Calculated properties

DFT (PBEsol) gives HfN in P63/mmc a DOS near EF (about ±0.2 eV) of 0.267 states/eV per atom.
DFT (PBE) gives the magnesium zinc sulfide Mg₆ZnS₇ in R3̄m, rhombohedral a calculated energy band gap of 1.86 eV.
r2SCAN meta-GGA gives rutile NbO2 in P42/mnm (at 3 GPa) a dilatation ΔV/V of -1.144 %.
DFT (PBEsol) gives the magnesium cadmium zinc selenide MgCdZn₂Se₄ in Amm2, orthorhombic an E_f of -0.72 eV per atom.
PW91 predicts that BaPtSi3 in I4mm has a DOS near EF (about ±0.2 eV) of 0.336 states/eV per atom.
DFT (PBEsol) predicts that the Mn-Fe-Co compound Mn₂FeCo in P4/mmm, tetragonal (-2% axial strain in the [001] direction) has a calculated energy band gap of 0.00 eV.
SevenNet-0 (machine-learned potential) predicts that Sc₃C₂I in P3̄m1, trigonal has a cell volume per atom of 16.7 A^3/atom.
LDA+SOC predicts that Si₂GeSn in P3m1, trigonal (4 GPa) has a cell volume per atom of 22.3 A^3/atom.
r2SCAN+D3(BJ) predicts that BiAlSb₂Te₆ in R3m, rhombohedral has a calculated energy band gap of 0.00 eV.
DFT (PBE) predicts that CSiO4 in F-43m has an average electron effective mass of 0.62 m₀.
In the lab, RhFe (Pm-3m) shows a volume of 13.41 Å³/atom (diffraction). DFT (PBEsol) predicts that B2 RhFe in Pm-3m has a cell volume per atom of 13.0 A^3/atom.
In experiments on SnO2 (P42/mnm), the band gap is 3.5 eV (n-type electrode). DFT (PBE) gives rutile tin dioxide in P4₂/mnm, tetragonal a calculated Eg (direct) of 0.786 eV.
DFT (PBE) predicts that the Pt-Cu-Al compound PtCuAl₃ in P3m1, trigonal (-1% (0001) biaxial strain) has a DOS near EF (about ±0.2 eV) of 0.211 states/eV per atom, a total energy per atom referenced to zero strain of 2.554 meV/atom and a half-trace of the in-plane stress tensor (compression negative) of -2.556 GPa.
DFT (PBEsol) predicts that NaSbO2 in R-3m has an E_f of -1.29 eV per atom.
DFT (PBEsol) predicts that TiWCN in P3m1, trigonal has a DOS near EF (about ±0.2 eV) of 0.343 states/eV per atom.
revPBE predicts that Zn₂SeTe in P3m1, trigonal (+0.75% (112̄0) biaxial strain) (remark: doubtful: it includes the strain energy of another functional's geometry) has a total energy per atom referenced to zero strain of -1.434 meV/atom.
PET-MAD-S 1.6 (machine-learned potential) gives TaNbSi4 in P2 a Hill shear modulus of 140.4 GPa and a VRH Young's modulus of 326.7 GPa.
DFT (PBEsol) gives Al5P3As2 in Imm2 (remark: without LO-TO splitting) a highest optical phonon frequency at Γ of 436 cm⁻¹.
In the lab, BN (hexagonal (layered), P63/mmc) shows a smallest direct gap of 6.42 eV (film, 300 K, photocurrent excitation spectroscopy). DFT (PBE) gives boron nitride (BN) in P6₃/mmc, hexagonal (initial structure: NiAs type) a calculated Eg (direct) of 5.098 eV.
PET-OMat-S (machine-learned potential) gives GeSi₃ in R3m, rhombohedral (+2% biaxial (0001) strain at constant perpendicular cell length) a lowest optical phonon frequency at Γ (imaginary shown as negative) of 99.33 cm⁻¹.
TPSS predicts that the Pt-Ni compound PtNi₂ in I4/mmm, tetragonal has a net spin moment of 0.57 Bohr magnetons per atom.
MACE-MPA-0 (machine-learned potential) predicts that ScBi2InO6 in R-3 has an elastic constant C44 of 38.36 GPa, a Poisson's ratio νH in the Hill approximation of 0.264, an isotropic aggregate VP of 4.610 km s⁻¹, an isotropic aggregate VS of 2.609 km s⁻¹ and a Debye temperature ΘD from the average sound velocity of 350.6 K.
Measurements on WSi2 (I4/mmm) find a shear modulus of 204 GPa and a Young's modulus of 468 GPa. CHGNet 0.3.0 (machine-learned potential) gives hexagonal tungsten disilicide in P6₄22, hexagonal a Hill shear modulus of 23.14 GPa, a VRH Young's modulus of 65.66 GPa, an elastic constant C11 of 178.5 GPa, an elastic constant C12 of 118.7 GPa, an elastic constant C13 of 104.1 GPa and an elastic constant C33 of 206.6 GPa.
r2SCAN meta-GGA predicts that the Ag-In-Sn compound Ag₂InSn in P3m1, trigonal (+1.6% (0001) biaxial strain) (remark: doubtful) has a DOS near EF (about ±0.2 eV) of 0.351 states/eV per atom.